Calculated properties

* W₃GaC₂ [P6₃/mmc]: WC electronic DOS in a window of about ±0.4 eV centered on the Fermi energy 0.609 states/eV per atom
* SnF₄ [C2/c], pressure: 2 GPa: HSE06+D3 unit cell dimension a 9.689 Å, lattice constant b 4.882 Å, lattice parameter c 4.867 Å, density 5.729 g cm⁻³, mean nearest-neighbor separation 2.070 Å, shortest Sn–neighbor distance in the first coordination shell 2.069 Å; vs expt.: SnF4 (tetragonal, I4/mmm) at ambient pressure: density = 4.78 g/cm³ (298 K)
* Pd₃Co₂In₂ [C2/m]: PBEsol+SOC calculated bandgap 0.00 eV
* Ga₅N₂PAs₂ [R3m]: GGA-PBEsol calculated bandgap 0.00 eV
* MnZrO₃ [R3c]: r²SCAN magnetization M 0.00 Bohr magnetons per atom
* La3CuSnSe7 [P63], +1% biaxial strain in the (0001) plane: PBEsol0 calculated bandgap 2.94 eV
* fergusonite LuNbO₄, +2% axial strain in the [010] direction: GGA-PBEsol hole effective mass mh* harmonically averaged over directions 1.740 mₑ, strain energy Es 2.863 meV per atom, longitudinal stress in uniaxial tension (+) or compression (−) 3.844 GPa
* USiS [P4/nmm], under biaxial strain of +1.6% in the (001) plane: r²SCAN magnetization M 0.75 Bohr magnetons per atom
* ordered Cd₀.₅Hg₀.₅Se₀.₈₇₅Te₀.₁₂₅ [Pmm2]: Stillinger-Weber (force field) volume per atom 28.6 Å3/atom
* Mo₈Pd [I4/mmm]: GGA-PBEsol electronic DOS in a window of about ±0.2 eV centered on the Fermi energy 0.962 states/eV per atom, Voigt–Reuss–Hill shear modulus 80.83 GPa, Young's modulus E in the Hill approximation 219.9 GPa, single-crystal elastic constant C11 352.3 GPa, single-crystal elastic constant C12 234.2 GPa, single-crystal elastic constant C13 192.0 GPa
* NaBa₂O₆At [Fm-3m], -2.4% axial strain in the [001] direction: GGA-PBEsol strain energy Es 4.274 meV per atom, longitudinal stress in uniaxial tension (+) or compression (−) -3.684 GPa
* InSbTe₃ [Cmc2₁]: HSE06+D3 calculated lowest direct bandgap 1.215 eV
* ordered CoGa₀.₈Al₀.₂ [P4/mmm], +0.75% axial strain in the [110] direction: r2SCAN+rVV10 (remark: doubtful: the average over energy may be far from the value at the Fermi level itself, and can even change the other way) electronic DOS in a window of about ±0.2 eV centered on the Fermi energy 0.548 states/eV per atom
* ZrTiSe2H2Br2 [R3m], -0.75% biaxial strain in the (0001) plane: rev-vdW-DF2 strain energy Es 1.291 meV per atom, average in-plane stress (σxx + σyy)/2 (tensile > 0) -1.472 GPa
* CoNi₅Cu₄ [P4/mmm], [100] axis strained by -2.4%, remaining dimensions unchanged: EAM (force field) strain energy Es 6.340 meV per atom, longitudinal stress in uniaxial tension (+) or compression (−) -7.834 GPa
* Ba₄HgPb₂ [R-3m], constrained to the Sr₄HgPb₂ lattice: AM05 (remark: doubtful: the gap is so narrow that the bands may be crossed or inverted) calculated bandgap 0.05 eV
* Au₅Zn₄Ge [P4/mmm], pressure: 16 GPa: HSE06 calculated bandgap 0.00 eV
* alpha-AgAlO₂, -0.75% axial strain in the [11-20] direction: HSE06 volume per atom 11.0 Å3/atom; vs expt.: unstrained AgAlO2 (P63/mmc): volume = 11.09 Å³/atom (diffraction)
* AgCu₃Al₃ [I4mm]: GGA-PBEsol volume per atom 13.6 Å3/atom
* La₂Cu₂PbSn [P-6m2], +1.6% (0001) biaxial strain, out-of-plane dimension fixed: GGA-PBEsol electronic DOS in a window of about ±0.2 eV centered on the Fermi energy 0.299 states/eV per atom, strain energy Es 7.333 meV per atom, average in-plane stress (σxx + σyy)/2 (tensile > 0) 2.971 GPa
* YCo2NiGa4 [R-3m], -1% uniaxial strain along [0001]: r²SCAN average strain perpendicular to the loading direction 0.193 %
* GaAlTe2 [I4/mcm]: GGA-PBEsol ΔHf -0.28 eV atom⁻¹
* tetragonal BaTiO₃ [P4mm], +5.4% shear, axes [100] and [001]: r²SCAN threshold energy for strong absorption (10 per micrometer) 3.350 eV, optical reflectivity at a wavelength of 589 nm 18.27 %, refractive index at 589 nm 2.493, extinction coefficient at 589 nm 0.000, refractive index at 193 nm 1.915, extinction coefficient at 193 nm 0.807; vs expt.: unstrained BaTiO3 (P4mm): refractive index = 2.4 (average index)
* ordered Cd₀.₂₅Zn₀.₅Hg₀.₂₅S [I-4]: PET-MAD-S 1.6 (machine-learned potential) single-crystal elastic constant C44 32.65 GPa, Voigt-Reuss-Hill Poisson ratio ν_VRH 0.348, polycrystalline longitudinal sound velocity 4.248 km/s, polycrystalline transverse sound velocity 2.052 km/s, Debye temperature ΘD from the average sound velocity 243.5 K
* Ca₂Co₃Cd [R-3m], moments aligned in the same direction: r²SCAN magnetization M 0.64 Bohr magnetons per atom
* Pb₂FeNbO₆ [Fm-3m], +2.4% axial strain in the [110] direction: HSE06 (remark: not the ground state) density 8.533 g cm⁻³, mean nearest-neighbor separation 2.143 Å, shortest Fe–neighbor distance in the first coordination shell 1.991 Å, distance from iron to the furthest atom in its first coordination sphere 2.042 Å, average strain perpendicular to the loading direction -0.658 %; vs expt.: unstrained PbNb0.5Fe0.5O3 (alloy, rhombohedral perovskite, R3m): density = 8.47 g/cm³ (ceramic, 298 K, X-ray density, X-ray diffraction)
* CaPbTi₂O₆ [Amm2]: r²SCAN electron effective mass m* 0.81 mₑ
* RbInI₄O₁₂ [C2]: HSE06 volume per atom 18.2 Å3/atom
* LaPd₂Al₂ [P4/nmm], under biaxial strain of +0.5% in the (001) plane: optPBE-vdW electronic DOS in a window of about ±0.2 eV centered on the Fermi energy 0.702 states/eV per atom, strain energy Es 0.076 meV per atom, average in-plane stress (σxx + σyy)/2 (tensile > 0) 0.324 GPa
* FePt₆Au [P4/mmm]: EAM (force field) bulk modulus B0 261 GPa
* NiAs-type BaO [P63/mmc], on the lattice of RaO: r²SCAN calculated bandgap 2.81 eV; vs expt.: unstrained BaO (phase not stated): band gap = 3.8 eV (123 to 303 K)
* ZrO2 [P42/nmc]: vdW-DF (remark: doubtful) hole effective mass mh* harmonically averaged over directions 1.329 mₑ